Ba3HfNb2O9 [P4/mmm] / MACE-MPA-0 (machine-learned potential) / formation enthalpy -3.11 eV per atom
wurtzite CdS [P63mc], at 3 GPa / PW91 / computed band-gap energy 1.19 eV [expt.: CdS (P63mc) at ambient pressure: band gap 2.5 eV]
Zn8S5Se3 [P3m1] / PBEsol / directional harmonic mean hole mass ⟨1/mh*⟩⁻¹ 0.390 m_0
monoclinic Ge5C3 [Cm], (001) biaxial strain, ε = -1.5% / PBEsol (remark: doubtful) / energy relative to the unstrained structure 4.209 meV per atom
monoclinic Al2Ga3InP6 [Cm], (100) biaxial strain, ε = +2.4% / GFN1-xTB (tight binding) / atomic volume 23.3 A^3/atom
trigonal InSc2N3 [P-3m1], (0001) biaxial strain, ε = -2.4% / PBEsol / computed band-gap energy 0.77 eV
cubic CuPtW6 [Pm-3] / PET-OMat-S (machine-learned potential) / lowest optical phonon frequency at Γ (imaginary shown as negative) 69.83 cm^-1
MnCu3Ni2O6 [P-3m1] / PBE+U / lattice parameter a 3.053 Å / unit cell dimension c 17.06 Å
double perovskite InAgCs2F6 [Fm-3m] / PBE / atomic volume 19.6 A^3/atom
Se [Pmma] / r2SCAN+D3(BJ) / lattice parameter a 8.284 Å / unit cell dimension b 2.700 Å / unit cell dimension c 4.232 Å / theoretical density 5.541 g/cm³ / average nearest-neighbor distance 2.615 Å / shortest Se–neighbor distance in the first coordination shell 2.615 Å [expt.: Se (phase not stated): density 4.79 g/cm³ (at STP)]
In4GaSb3P2 [Imm2] / PBEsol / atomic volume 29.2 A^3/atom
antifluorite Ir2P / PET-OMat-S (machine-learned potential) / formation enthalpy -0.41 eV per atom
Zn2NCl [R3m], +1% biaxial strain in the (0001) plane / PBE+D3(BJ) / energy relative to the unstrained structure 1.808 meV per atom / mean biaxial stress (tension positive) 1.892 GPa
cubic RhSb3 [Im-3], (001) biaxial strain, ε = -2.4% / PBE / computed band-gap energy 0.00 eV
monoclinic Zn4Cd3MgO8 [Pm], +0.75% strain applied along the [001] axis / PBEsol / lattice parameter a 5.805 Å / unit cell dimension b 3.339 Å / unit cell dimension c 11.07 Å / theoretical density 5.811 g/cm³ / average nearest-neighbor distance 2.016 Å / shortest O–neighbor distance in the first coordination shell 1.946 Å
monoclinic GaInSc4N6 [Cm] / PET-OMAD-S (machine-learned potential) / compression modulus 197 GPa